Within GGA-PBEsol, tetragonal PbTiO3 (P4mm) (-1% biaxial strain in the (001) plane) is found to have a bulk modulus of 69 GPa. Measurements on unstrained PbTiO3 (P4mm) find a bulk modulus of 81.56 GPa.
InB3N4 (P-43m, cubic) was studied in GGA-PBEsol, where its bulk modulus equals 277 GPa.
SrMg3O4 (Pm-3m, cubic) was studied in rigid-ion Morse (force field), where its bulk modulus equals 118 GPa.
Within GGA-PBEsol, WGeC2 (P-4m2, tetragonal) is found to have a bulk modulus of 186 GPa.
Within GGA-PBEsol, cubic strontium fluoride (Fm-3m, cubic) is found to have a bulk modulus of 74 GPa. Experiment gives it a bulk modulus of 70 GPa (cubic, polycrystal, 293 K).
Within PET-OMAD-S (machine-learned potential), rock salt lithium hydride is found to have a bulk modulus of 37 GPa. In the lab, it shows a bulk modulus of 32.4 GPa.
Cd4Te3Se (Cm) was studied in GGA-PBEsol, where its bulk modulus equals 43 GPa.
Within GGA-PBEsol, Heusler NbRu2Al (at 9 GPa) is found to have a bulk modulus of 289 GPa.